Computed values

Task: estimate the r²SCAN result for BaSrZrHfO₆ in Pmmm, orthorhombic.
Answer: CBM effective mass 0.51 m_e

Q: What does r²SCAN give for ordered HgSe₀.₂Te₀.₈ in R3m, rhombohedral?
A: The crystal density is 7.690 g/cm3, the mean nearest-neighbor separation is 2.797 Å, the lattice parameter a is 4.602 Å, the c lattice constant is 56.23 Å and the avg. NN distance at the Hg site (4 neighbors) is 2.817 Å.

Q: What does GGA-PBE give for a nanosheet of CoCl₂ (+2% uniaxial strain along the shortest lattice vector)?
A: The CBM depth below vacuum is 5.9 eV.

Task: estimate the r²SCAN result for NaMnAs in P4/nmm, tetragonal.
Answer: calculated Eg 0.9 eV

Q: What does MACE-MPA-0 (machine-learned potential) give for Cd₆As₃Bi in R3̄m, rhombohedral?
A: The volume per atom is 28 Å^3/atom.

Task: estimate the r²SCAN result for Hf₂Nb₃C₂N₃ in R3m, rhombohedral (under 6 GPa).
Answer: calculated Eg 0.0 eV

Q: What does r²SCAN give for Pb₂ZrTaO₆ in P4/mmm, tetragonal (-0.75% isotropic strain within the (001) plane)?
A: The mean density of states in a window of roughly ±0.2 eV centred on EF is 0.440 states/eV per atom, the strain energy per atom is 2.104 meV atom⁻¹ and the average in-plane stress (tensile positive) is -2.929 GPa.

Q: What does GGA-PBE give for wurtzite ZnS in P63mc (started as wurtzite) (remark: doubtful: the k-mesh, or the interpolation on it, may be too coarse)?
A: The energy relative to the P63mc (form 1) phase is 1.85 meV atom⁻¹.

Task: estimate the GGA-PBEsol result for ordered Hf₀.₇₅Ti₀.₂₅C in Pmmm, orthorhombic.
Answer: mean density of states in a window of roughly ±0.2 eV centred on EF 0.145 states/eV per atom

Q: What does HSE06@PBE give for In₅Ga₃Se₅S₃ in Pm, monoclinic (+3% biaxial strain parallel to (001), zero out-of-plane strain)?
A: The calculated min. direct gap is 0.901 eV.

Task: estimate the PBE0@PBE result for a nanosheet of ordered In₀.₅Ga₀.₅S (remark: doubtful).
Answer: CBM depth below vacuum 3.6 eV

Q: What does HSE06@PBE give for InGaAl₂N₄ in Cm, monoclinic (-2.4% uniaxial strain parallel to [010])?
A: The calculated Eg is 3.0 eV.

Task: estimate the GGA-PBE result for ordered In₀.₂₅Al₀.₇₅Sb in R3m, rhombohedral.
Answer: volume per atom 32 Å^3/atom

Task: estimate the r²SCAN result for ordered Hf₀.₂₅Ti₀.₇₅Si in Pm, monoclinic (shear strain of +1.5% between the [100] and [010] directions).
Answer: mean density of states in a window of roughly ±0.4 eV centred on EF 0.350 states/eV per atom, strain energy per atom 1.641 meV atom⁻¹ and shear stress τ 2.287 GPa

Q: What does r²SCAN give for TiSnS₄ in P3m1, trigonal?
A: The calculated Eg is 0.7 eV.

Q: What does rev-vdW-DF2 give for TiSiCSn in R3m, rhombohedral?
A: The mean density of states in a window of roughly ±0.2 eV centred on EF is 0.702 states/eV per atom, the Fermi velocity averaged over the Fermi surface is 2.333 10⁵ m/s, the DOS spin polarization near EF is 7.56 % and the maximum site-projected spin moment is 0.071 μ_B.

Task: estimate the DFT-LDA result for Zr₂CS MAX phase (+2.4% biaxial strain parallel to (112̄0), zero out-of-plane strain).
Answer: calculated Eg 0.0 eV
Experiment gives unstrained Zr2CS (211 MAX phase, hexagonal, P63/mmc) a band gap of 0 eV (metallic, no gap).

Q: What does rev-vdW-DF2 give for FeNbSe₄ in P2/m, monoclinic (keeping the FeNbS₄ lattice)?
A: The mean density of states in a window of roughly ±0.2 eV centred on EF is 0.586 states/eV per atom, the DOS spin polarization near EF is -13.84 % and the maximum site-projected spin moment is 0.324 μ_B.

Task: estimate the PBE+D3 result for BaSnO₂ in P4mm, tetragonal (-2.25% isotropic strain within the (001) plane).
Answer: calculated min. direct gap 1.466 eV

Q: What does DFT-LDA give for Mg₅Au in R32, rhombohedral (remark: doubtful: it includes the strain energy of another functional's geometry)?
A: The heat of formation is -0.2 eV/atom.

Q: What does GGA-PBE give for Ta₂NbN₃ in Cm, monoclinic (-0.8% isotropic strain within the (001) plane)?
A: The calculated Eg is 0.0 eV.

Task: estimate the GGA-PBEsol result for ordered Sr₀.₅Ca₀.₅F₂ in P4/mmm, tetragonal.
Answer: heat of formation -3.9 eV/atom

Q: What does SCAN give for a nanosheet of MoSe₂?
A: The ionisation energy is 5.5 eV.

Task: estimate the GGA-PBEsol result for Ta2NbVO10 in Pm.
Answer: calculated min. direct gap 1.224 eV

Task: estimate the GGA-PBE result for RhCo in Fd3̄m, cubic.
Answer: mean density of states in a window of roughly ±0.4 eV centred on EF 1.233 states/eV per atom, DOS spin polarization near EF -31.58 % and maximum site-projected spin moment 1.859 μ_B

Task: estimate the r²SCAN result for KMnPdF5 in Imma.
Answer: maximum site-projected spin moment 4.550 μ_B

Task: estimate the GGA-PBE result for Na₂Te in Fm3̄m, cubic (+0.8% uniaxial strain parallel to [111]) (remark: without LO-TO splitting).
Answer: ω_max(Γ) 151 cm⁻¹

Task: estimate the GFN1-xTB (tight binding) result for TiO₂ in Fd3̄m, cubic (+1.2% isotropic strain within the (001) plane) (remark: doubtful).
Answer: directional harmonic mean hole mass ⟨1/mh*⟩⁻¹ 2.286 m_e
In experiments on unstrained TiO2 (anatase, I41/amd), the hole mass is 0.8 m_e (298 K).

Task: estimate the GGA-PBEsol result for a nanosheet of Ga₆TeSe₂S₃ (-1.6% uniaxial strain along the shortest lattice vector) (remark: doubtful).
Answer: ionisation energy 5.9 eV

Task: estimate the GGA-PBEsol result for anatase-type SnO₂ (-1.2% isotropic strain within the (001) plane).
Answer: volume per atom 14 Å^3/atom
In experiments on unstrained SnO2 (P42/mnm), the volume is 11.91 Å³/atom (diffraction).

Q: What does PBE0 give for WZ AlAs (-1% isotropic strain within the (101̄0) plane)?
A: The calculated Eg is 3.0 eV.
As measured, unstrained AlAs (F-43m) has a band gap of 2.16 eV (approximate).

Q: What does WC give for HfCoNi₂Si₄ in Pm, monoclinic (-1% uniaxial strain parallel to [100])?
A: The mean density of states in a window of roughly ±0.2 eV centred on EF is 0.481 states/eV per atom.